In the lab, unstrained PbTiO3 (P4mm) shows a volume of 12.62 Å³/atom (298 K, diffraction). tetragonal PbTiO3 (space group P4mm) (+2.4% biaxial strain in the (001) plane) was studied in LDA, where its volume equals 12 Å³ per atom.

Within PBE, Co3Ni2Ag (space group P-3m1) is found to have a volume of 12 Å³ per atom.

TiWGe (space group P-62m) (at 3 GPa) was studied in PBEsol, where its volume equals 15 Å³ per atom.

HfTiVN3 (space group P3m1) (biaxially strained by +1.6% in the (10-10) plane) was studied in PET-OMat-S (machine-learned potential), where its volume equals 10 Å³ per atom.

In the lab, unstrained TiO2 (P42/mnm) shows a volume of 10.41 Å³/atom (diffraction). rutile (TiO2) (biaxially strained by -0.75% in the (100) plane) was studied in PET-OMat-S (machine-learned potential), where its volume equals 11 Å³ per atom.

Measurements on In2Te3 (F-43m) find a volume of 35.18 Å³/atom (diffraction). Within LDA, Bi2Te3-type In2Te3 (space group R-3m) is found to have a volume of 29 Å³ per atom.

Experimentally, SiC (51-layer polytype, R3m) has a volume of 10.34 Å³/atom (diffraction). Within PBE+D3(BJ), 4H-SiC (space group P63mc) is found to have a volume of 10 Å³ per atom.

Within PBE, NiCuAl4 (space group P4/mmm) is found to have a volume of 16 Å³ per atom.

Within Stillinger-Weber (force field), Cd6SeSTe4 (space group P3) is found to have a volume of 31 Å³ per atom.

Within PBE, La3AgSnS7 (space group P63) is found to have a volume of 24 Å³ per atom.

SnSiO4 (space group P2) (-1% biaxial strain in the (001) plane) was studied in rigid-ion Morse (force field), where its volume equals 16 Å³ per atom.

In2PAs (space group R3m) (+1.2% biaxial strain in the (0001) plane) was studied in PET-OMAD-S (machine-learned potential), where its volume equals 27 Å³ per atom.

Within MACE-MPA-0 (machine-learned potential), WFe (space group Cmmm) is found to have a volume of 14 Å³ per atom.

Within LDA, MgZnSe2 (space group R3m) (+1.5% biaxial strain in the (0001) plane) is found to have a volume of 24 Å³ per atom.

In experiments on unstrained BN (P63/mmc), the volume is 9.04 Å³/atom (diffraction). h-BN (-2.4% uniaxial deformation along [1-100]) was studied in rVV10, where its volume equals 9 Å³ per atom.

BiCoS3 (space group P4mm) was studied in PBEsol, where its volume equals 19 Å³ per atom.

Within revTPSS, AsTe (space group Fm-3m) (biaxially strained by -0.5% in the (001) plane) is found to have a volume of 25 Å³ per atom.

Within rigid-ion Morse (force field), ordered Mg0.5Zn0.5O (space group P3m1) (-3% uniaxial deformation along [0001]) is found to have a volume of 12 Å³ per atom.

Within PET-OMat-S (machine-learned potential), Ac2ZnGe (space group Fm-3m) is found to have a volume of 30 Å³ per atom.

Ni4Zn (space group R-3m) (-1.6% uniaxial deformation along [0001]) was studied in MACE-MPA-0 (machine-learned potential), where its volume equals 11 Å³ per atom.

Within PBEsol, Pb3In5 (space group C222) is found to have a volume of 28 Å³ per atom.

ordered In0.5Ga0.25Al0.25N (space group Pm) was studied in GFN1-xTB (tight binding), where its volume equals 15 Å³ per atom.

Measurements on ScIn3 (Pm-3m) find a volume of 22.18 Å³/atom (diffraction). L12 ScIn3 was studied in LDA, where its volume equals 21 Å³ per atom.

In experiments on Pt (Fm-3m), the volume is 15.09 Å³/atom (diffraction). Within EAM (force field), bcc Pt is found to have a volume of 15 Å³ per atom.